Computed values

monoclinic Ti₅ZnN₆ (131) (space group C2/m, no. 12) by r2SCAN -> work function φ 2.93 eV
monoclinic FeGa₂P₃O₁₂ (space group C2, no. 5) by r2SCAN+U -> G-modulus 25 GPa, tensile modulus 60 GPa
triclinic WCu₂O₄ (space group P1̄, no. 2) by HSE06 -> E_form -1.39 eV atom⁻¹
monoclinic Cd₂Si₂BiP₃ (space group C2, no. 5) by HSE06 -> theoretical Eg^dir 1.18 eV
monoclinic Rb₃Se₂H (space group P2₁/c, no. 14) by r2SCAN+rVV10 -> G-modulus 6 GPa, tensile modulus 16 GPa
orthorhombic In₂Pt₅ (space group Cccm, no. 66) by r2SCAN -> density 16.75 g/cm³, E_compound − E_competing phases 48 meV/atom, cohesive energy per atom 5.16 eV atom⁻¹, density of states at the Fermi level 0.43 per eV per atom
rhombohedral TlSbO₃ (space group R3̄, no. 148) by r2SCAN -> volume 18.3 A^3/atom; vs lab value: TlSbO3 (P6322): volume = 17.40 Å³/atom (diffraction)
cubic Cu₇BiO₁₂ (100) (space group Im3̄, no. 204) by RPBE -> ΔE_O (RPBE) 2.59 eV, ΔE_Cl (RPBE) 0.19 eV, RPBE adsorption energy difference E_ads(O) − E_ads(Cl) 2.40 eV
orthorhombic NiMoB₂ (001) (space group Pnma, no. 62), no spin by r2SCAN -> surface energy σ 2.53 J/m²
cubic perovskite lanthanum titanium trioxide (100) by r2SCAN+rVV10 -> surface energy σ 1.55 J/m²
epsilon-iron monosilicide, no spin by r2SCAN -> density 6.54 g/cm³, cohesive energy per atom 4.94 eV atom⁻¹; vs lab value: FeSi (P213): density = 6.16 g/cm³ (X-ray)
triclinic ZnAg₂SiTeS₃ (space group P1, no. 1) by HSE06 -> theoretical Eg^dir 2.43 eV, theoretical Eg^SOC 2.31 eV